First-principles data

ordered W0.5Mo0.5Co3 (space group #187) was studied in DFT (PBE), where its ΔHf equals 0.0 eV/atom.
Within PBE+U, Mn3FeCu3O8 (space group P-1) is found to have a length of lattice vector a of 5.652 Å, a unit-cell edge length b of 5.836 Å and a cell length c of 6.386 Å.
germanium(IV) nitride (space group #220) (biaxially strained by +1.5% in the (111) plane) was studied in DFT (PBE), where its computed smallest direct gap equals 1.635 eV.
BaPbZr2O6 (space group #123) was studied in SCAN (remark: doubtful: it includes the strain energy of another functional's geometry), where its ΔHf equals -3.2 eV/atom.
Within SCAN, CaCO3 (space group Pnma) (+1.6% biaxial strain in the (001) plane) (remark: doubtful) is found to have a directionally averaged hole effective mass (harmonic mean) of 2.804 m₀.
Within r2SCAN meta-GGA, Y3Sc2BN6 (space group #8) is found to have a density of 4.787 g/cc, a mean nearest-neighbour distance of 2.015 Å, a length of lattice vector a of 14.88 Å, a unit-cell edge length b of 3.226 Å, a cell length c of 6.725 Å and a lattice parameter β (conventional cell) of 103.9 degrees.
HfTa2VSi4 (space group Pmm2) was studied in DFT (PBEsol), where its mean atomic volume equals 15 Å³/atom.
Within PBE+D3(BJ), Bi3SbTe6 (space group #160) ((0001) plane strained biaxially by +2%, remaining dimensions unchanged) (remark: doubtful: the gap is so narrow that the bands may be crossed or inverted) is found to have a computed smallest direct gap of 0.135 eV.
Within DFT (PBE), ordered CuSe0.5Te0.5 (space group #187) is found to have a mean atomic volume of 19 Å³/atom.
SnO2 (space group Fd-3m) was studied in DFT (PBE) (remark: doubtful), where its computed smallest direct gap equals 1.317 eV. In experiments on SnO2 (P42/mnm), the band gap is 3.6 eV (n-type).
CaTi2Pb2 (space group #129) (under 8 GPa pressure) was studied in DFT (PBEsol), where its computed band gap equals 0.0 eV.
Within DFT (PBEsol), Mn2CoNiP2 (space group #31) (biaxially strained by +1.5% in the (001) plane) is found to have a mean atomic volume of 11 Å³/atom.
ordered In0.5Al0.5N (space group #160) (under 8 GPa pressure) was studied in DFT (PBE), where its computed band gap equals 0.9 eV. In the lab, In0.5Al0.5N (alloy, wurtzite, P63mc) shows an optical gap of 2.56 eV (film, sputtered on sapphire, degenerate n-type 10^20-10^21 cm-3, Burstein-Moss shifted).
Cd2ZnSeTe2 (space group Imm2) was studied in r2SCAN meta-GGA, where its largest Se–ligand distance in the first coordination shell equals 2.680 Å.
Within DFT (PBEsol), monoclinic aluminium niobate (-1.2% uniaxial strain parallel to [100]) is found to have a mean atomic volume of 12 Å³/atom.
Al8N5P3 (space group #156) was studied in PET-OMat-S (machine-learned potential), where its ΔHf equals -0.9 eV/atom.
Mo3ReS8 (space group #25) (biaxially strained by -1% in the (010) plane) was studied in PBE+D3(BJ), where its largest S–ligand distance in the first coordination shell equals 2.433 Å and its strain perpendicular to the (010) plane equals 0.455 %.
Within rev-vdW-DF2, PbGeCO (space group #156) (remark: doubtful: the cell is unstable against strain in DFT) is found to have an elastic constant C11 of 197.2 GPa, an elastic constant C12 of 53.41 GPa, an elastic constant C13 of 17.08 GPa, an elastic constant C33 of 69.19 GPa and an elastic constant C44 of -179.3 GPa.
Within DFT-LDA, 2H-tungsten diselenide (space group #194) ((0001) plane strained biaxially by +1.6%, remaining dimensions unchanged) is found to have a computed band gap of 0.8 eV. Measurements on unstrained WSe2 (P63/mmc) find a band gap of 1.23 eV.
HfTaTi2Si4 (space group #47) (under 3 GPa pressure) was studied in PET-OMat-S (machine-learned potential), where its mean atomic volume equals 15 Å³/atom.
A sheet of ordered AlSe0.5S0.5 was studied in r2SCAN meta-GGA, where its EA equals 3.9 eV.
Within AM05, ordered Cd0.25Hg0.75Te (space group #215) is found to have a longitudinal sound velocity vl (polycrystalline) of 2.828 km s⁻¹, a polycrystalline transverse sound velocity of 1.413 km s⁻¹ and a ΘD (elastic) of 144.3 K.
Y2ScInN4 (space group #8) (biaxially strained by +1% in the (001) plane) was studied in r2SCAN meta-GGA (remark: without LO-TO splitting), where its highest phonon wavenumber at q = 0 (without LO–TO splitting) equals 597 1/cm.
rhenium (space group #194) (+2% uniaxial strain parallel to [0001]) was studied in EAM (force field), where its strain energy equals 10.39 meV per atom and its uniaxial stress (tension positive) equals 11.36 GPa.
Within PET-OMat-S (machine-learned potential), ordered W0.5Mo0.5O3 (space group #123) (under 5 GPa pressure) is found to have a mean atomic volume of 14 Å³/atom.
iron trigallide (space group #136) (biaxially strained by -1.2% in the (001) plane) was studied in r2SCAN meta-GGA, where its computed smallest direct gap equals 0.838 eV.
Within DFT (PBEsol), ordered Hf0.25Ti0.75O2 (space group #8) (remark: doubtful) is found to have an effective mass of electrons of 2.49 m₀.
ZrTaSi4 (space group #22) (+1% uniaxial strain parallel to [001]) was studied in PET-MAD-S 1.6 (machine-learned potential), where its mean atomic volume equals 15 Å³/atom.
Within DFT (PBE), Ge2ZrSnO6 (space group #225) (remark: doubtful) is found to have a directionally averaged hole effective mass (harmonic mean) of 1.658 m₀.
Gd2GaAlO6 (space group #8) was studied in DFT (PBEsol), where its average distance from the Gd site to its 6 nearest neighbors equals 2.334 Å.
Cu2YGaS4 (space group I-4) was studied in DFT-LDA, where its ΔHf equals -1.0 eV/atom.
Hf3VO8 (space group #115) was studied in DFT (PBE), where its density equals 9.031 g/cc, its mean nearest-neighbour distance equals 2.028 Å, its length of lattice vector a equals 3.546 Å, its cell length c equals 10.44 Å and its average distance from the V site to its 4 nearest neighbors equals 1.984 Å.